According to GLLB-SC, ordered BaSe0.5Te0.5 in R3m, No. 160 has a calculated lowest direct bandgap of 4.055 eV.

According to MACE-MPA-0 (machine-learned potential), Nb2NiTi in P4mm, No. 99 has an average volume per atom of 16.0 Å³/atom.

According to r2SCAN, KRb2InF4 in Pm has an average volume per atom of 21.5 Å³/atom.

At the r2SCAN level, GeNa2PbSe4 in Cm, No. 8 (+1.5% biaxial strain in the (010) plane) shows a lowest optical-branch frequency at the BZ center (negative for an imaginary mode) of 35.10 cm^-1.

At the r2SCAN level, Pt3Tl in Pm-3m, No. 221 shows a calculated density of 19.55 g/cm^3, a mean nearest-neighbour (NN) spacing of 2.873 Å, an a-axis lattice constant of 4.063 Å and a mean Tl-site bond distance (CN = 12) of 2.873 Å.

At the BEEF-vdW level, ordered Si0.5Ge0.25Sn0.25 in Cm, No. 8 shows a lowest optical-branch frequency at the BZ center (negative for an imaginary mode) of 30.65 cm^-1.

At the HSE06 level, AgPd in Pmma, No. 51 shows a D(E) averaged from about 0.4 eV below to about 0.4 eV above E_F of 0.306 states/eV per atom.

According to HSE06, K3Rh3Se5Te in Cm, No. 8 has a max. Γ phonon freq. (computed cell) of 243.1 cm^-1 and a mixing energy relative to KRhSe2 and KRhTe2 in the R-3m structure of 12.67 meV atom⁻¹.

According to PBEsol, CsKScInCl6 in R3 has an ε(0) of 12.3.

At the PBEsol level, La2LiNbO6 in P21/c, No. 14 (+0.5% biaxial strain in the (001) plane) shows an average volume per atom of 12.7 Å³/atom.

As measured, NiMoO4 (P2/c) has a band gap of 1.7 eV (polycrystal, 295 K, optical reflectance edge). At the HSEsol level, wolframite-type NiMoO4 in P2/c (remark: not the ground state) shows a calculated energy band gap of 2.85 eV.

As measured, AsCu3Te4 (phase not stated) has a thermal conductivity of 5.9 W/(m K) (300 K). At the PET-OMat-S (machine-learned potential) level, AsCu3Te4 in I-42m, No. 121 (remark: metallic, and in good metals electrons carry most of the heat; the lattice part leaves out scattering by electrons, so may be too high) shows a lowest optical-branch frequency at the BZ center (negative for an imaginary mode) of 51.32 cm^-1, an orientation-averaged phonon thermal conductivity at room temperature of 4.168 W/m·K, a phonon thermal conductivity perpendicular to the c-axis at room temperature of 4.494 W/m·K, a lattice thermal conductivity κ_L along c at room temperature of 3.517 W/m·K and a κ_l,avg (300 K, no isotope scattering) of 4.226 W/m·K.